Co3S4 in #227
functional: DFT (LDA)
volume per atom: 13.5 Å³/atom
experimental value: volume 14.84 Å³/atom (diffraction)

TaRu3 in #221, +0.5% uniaxial strain along [110]
functional: LAK
volume per atom: 15.2 Å³/atom

1T-HfSe2 in #164, -0.5% biaxial strain in the (0001) plane
functional: r²SCAN+rVV10
volume per atom: 25.0 Å³/atom

Ba2ScBiO6 in #123
functional: DFT-PBE
volume per atom: 15.5 Å³/atom

ZB InP
functional: DFT-PBEsol
volume per atom: 25.4 Å³/atom
experimental value: volume 25.27 Å³/atom (diffraction)

BaCd in #221
functional: DFT-r2SCAN
volume per atom: 37.8 Å³/atom

Al8P2As3Sb3 in P3m1, +1.2% uniaxial strain along [0001]
functional: DFT-r2SCAN
volume per atom: 24.8 Å³/atom

BaAgBi in P63/mmc
functional: DFT-r2SCAN
volume per atom: 33.5 Å³/atom
experimental value: volume 32.39 Å³/atom (diffraction)

Ga4As3Sb in #8, +0.5% biaxial strain in the (001) plane
functional: GFN1-xTB (tight binding)
volume per atom: 25.4 Å³/atom

PbGe9 in Imm2, -4.5% uniaxial strain along [100]
functional: PET-OMAD-S (machine-learned potential)
volume per atom: 23.8 Å³/atom

Ba3NiRuO6 in #15
functional: PBE+U
volume per atom: 15.7 Å³/atom

BaSr2Ge3O9 in #123
functional: rigid-ion Morse (force field)
volume per atom: 11.5 Å³/atom

La2TaAsO8 in Cm, -1% biaxial strain in the (001) plane
functional: DFT-PBEsol
volume per atom: 12.6 Å³/atom

W2IrPt in #25, -1.5% biaxial strain in the (100) plane
functional: PET-MAD-S 1.6 (machine-learned potential)
volume per atom: 14.8 Å³/atom

zinc-blende AlP in F-43m, +0.8% biaxial strain in the (111) plane
functional: DFT-PBEsol
volume per atom: 20.8 Å³/atom

In3GaN3As in Amm2
functional: GFN1-xTB (tight binding)
volume per atom: 18.1 Å³/atom

Zn5S3SeTe in #160
functional: PET-OMat-S (machine-learned potential)
volume per atom: 22.6 Å³/atom

Sn2AlTaO6 in #123
functional: DFT-PBE
volume per atom: 12.3 Å³/atom

Ta2O5 in #65, at 7.5 GPa
functional: DFT-PBEsol
volume per atom: 13.4 Å³/atom
experimental value: Ta2O5 (Pmmm) at ambient pressure: volume 12.73 Å³/atom (diffraction)

HfCoNiSi2 in Cmme
functional: DFT-r2SCAN
volume per atom: 13.2 Å³/atom

TaNbN2 in Pmma, +0.5% uniaxial strain along [010]
functional: DFT-PBE
volume per atom: 10.7 Å³/atom

KNbO3 in Pm-3m, +2.4% uniaxial strain along [111]
functional: DFT-PBEsol
volume per atom: 12.8 Å³/atom
experimental value: unstrained KNbO3 (P4mm): volume 12.98 Å³/atom (diffraction)

InAl2BN4 in #8, at 6 GPa
functional: DFT-PBEsol
volume per atom: 9.4 Å³/atom

SnBi in #64
functional: PET-OMat-S (machine-learned potential)
volume per atom: 31.2 Å³/atom